Computed values

WFe2Ni5 in I4/mmm
functional: DFT (PBEsol)
transverse sound velocity vt of the polycrystalline aggregate: 3.139 km s⁻¹
ΘD (elastic): 467.3 K

rock-salt TlCl in Fm-3m, +1% biaxial strain in the (110) plane
functional: AM05
average volume per atom: 33.6 Å3/atom
measured: unstrained TlCl (Pm-3m): volume = 29.68 Å³/atom (diffraction)

Hf4IrZn3 in Pmmm, no. 47
functional: HISS
calculated energy gap: 0.00 eV

InAl3N4 in Pm, +3% biaxial strain in the (001) plane
functional: DFT (r2SCAN)
elastic strain energy: 23.15 meV per atom
mean biaxial stress (tension positive): 10.40 GPa

PtCo2Ni9 in P4/mmm, no. 123, external pressure of 4 GPa
functional: AM05
calculated energy gap: 0.00 eV

CoAg7 in I4/mmm, no. 139
functional: DFT (PBEsol)
remark: doubtful
density of states N(E) averaged over approximately EF ± 0.4 eV: 0.676 states/eV per atom

Nb3TiSi2Sn2 in P-3m1, no. 164, P-3m1 ordered phase, 5% dissimilar pairs
functional: DFT (PBEsol)
average volume per atom: 18.6 Å3/atom

Sr2TiPtO6 in Fm-3m, no. 225
functional: sX-LDA
calculated energy gap: 2.66 eV

Ti2TaAl3 in Cmmm
functional: LDA (VWN)
density of states N(E) averaged over approximately EF ± 0.2 eV: 0.687 states/eV per atom

ZrTaSi3C5 in Cm
functional: DFT (r2SCAN)
mean distance d_avg of the 4 nearest atoms from the Zr site: 2.192 angstrom

Li2ScRuO6 in Fm-3m
functional: DFT (r2SCAN)
average volume per atom: 11.9 Å3/atom

Ba4Bi2O in I4mm, no. 107
functional: MACE-MPA-0+D3(BJ) (machine-learned potential)
average volume per atom: 37.3 Å3/atom

Ba4Pt2AuZn in P-6m2, +0.8% biaxial strain in the (11-20) plane
functional: DFT (r2SCAN)
average volume per atom: 39.9 Å3/atom

Sn4Zn2Se5Te in P3m1, no. 156
functional: HLE17
calculated energy gap: 0.59 eV

RuNiGeSi in P21, no. 4
functional: SCAN
remark: doubtful: the average over energy may be far from the value at the Fermi level itself, and can even change the other way
density of states N(E) averaged over approximately EF ± 0.2 eV: 0.200 states/eV per atom

Ta6FeBi2 in P-62m, no. 189
functional: MACE-MPA-0 (machine-learned potential)
Voigt–Reuss–Hill shear modulus: 54.97 GPa
Hill-averaged Young's modulus: 149.4 GPa
c11: 227.9 GPa
c12: 149.6 GPa
c13: 147.8 GPa
c33: 242.5 GPa

La4SbP2Se in P2/m, no. 10
functional: DFT (LDA)
density of states N(E) averaged over approximately EF ± 0.2 eV: 0.285 states/eV per atom

Co2AgNi5 in P2
functional: DFT (r2SCAN)
net magnetic moment μ: 0.88 μ_B/atom

Ba4Zn6TlSiSn8 in I-42m, no. 121
functional: hybrid DFT (HSE06)
average volume per atom: 26.8 Å3/atom

SrBaSb in I4/mmm, no. 139
functional: DFT (PBEsol)
calculated energy gap: 0.00 eV

CsNa2TaSe3S in Cm, no. 8
functional: DFT (LDA)
remark: doubtful: it includes the strain energy of another functional's geometry
formation energy: -1.04 eV/atom

Bi2O2Se in I4/mmm
functional: N12
average electron effective mass: 0.17 m₀
measured: electron mass = 0.17 m_e (tetragonal anti-ThCr2Si2 type, single crystal, in the basal plane, Shubnikov-de Haas)

HfTaNbN3 in P3m1, no. 156
functional: DFT (r2SCAN)
cell length a: 3.136 angstrom
c: 7.724 angstrom
density ρ: 12.48 g/cm³
mean nearest-neighbor separation: 2.205 angstrom

V3AlN in Cmcm, no. 63, constrained to the V3GaN lattice
functional: DFT (r2SCAN)
density of states N(E) averaged over approximately EF ± 0.2 eV: 0.766 states/eV per atom

V4ZnC2As in P-6m2
functional: hybrid DFT (HSE06)
compression modulus: 188 GPa

Mn2CoGe in P4/mmm, no. 123
functional: RPA@PBEsol
remark: doubtful: it includes the strain energy of another functional's geometry
formation energy: -0.12 eV/atom

HfZr2Ag3 in I4/mmm
functional: PET-OMAD-S (machine-learned potential)
average volume per atom: 18.9 Å3/atom

In4Al2N5Sb in P3m1, no. 156
functional: DFT (LDA)
density of states N(E) averaged over approximately EF ± 0.4 eV: 0.146 states/eV per atom

WPt2Ni2 in C2/m, no. 12
functional: OFR2
remark: doubtful: it includes the strain energy of another functional's geometry
formation energy: -0.23 eV/atom

Ti2Hf2O7 in C2/m, no. 12, constrained to the Lu2Hf2O7 lattice
functional: DFT (r2SCAN)
mean nearest-neighbor separation: 2.012 angstrom
mean distance d_avg of the 6 nearest atoms from the Ti site: 2.211 angstrom

AgNa2VSe4 in I-42m, no. 121
functional: rSCAN
average electron effective mass: 1.32 m₀

Ga6PAs5 in C2, no. 5, +2% [100] uniaxial strain
functional: AM05
calculated direct gap Eg,dir: 0.485 eV